Compound & Space group & experiment & Theory & Volume [Å³ per atom] \\
\hline
Zr$_{3}$TcOs$_{2}$ & Immm & - & r2SCAN & 17.5 \\
SrPdSb & P-6m2 & - & r2SCAN+rVV10 & 26.8 \\
KBe$_{4}$As$_{3}$ & P4/mmm & - & r2SCAN & 17.4 \\
Li$_{2}$HfN$_{2}$ & P-3m1 & - & PBEsol & 9.8 \\
LaVGe$_{3}$ & P6$_{3}$/mmc & - & r2SCAN & 19.7 \\
RbAgTe & I41md & - & r2SCAN+rVV10 & 33.0 \\
K$_{2}$LiCoCl$_{6}$ & P-3m1 & - & r2SCAN+rVV10 & 22.8 \\
InGaSe$_{2}$ & R3m & - & r2SCAN+rVV10 & 26.8 \\
Pb3Hf2O7 & Fmm2 & - & HSE06 & 15.5 \\
Li2AuP & F-43m & - & r2SCAN & 14.1 \\
K2PaSbO6 & Fm-3m & - & r2SCAN+rVV10 & 14.3 \\
A15 Zr3Sn & Pm-3n & volume = 22.31 Å³/atom (diffraction) & r2SCAN & 22.4 \\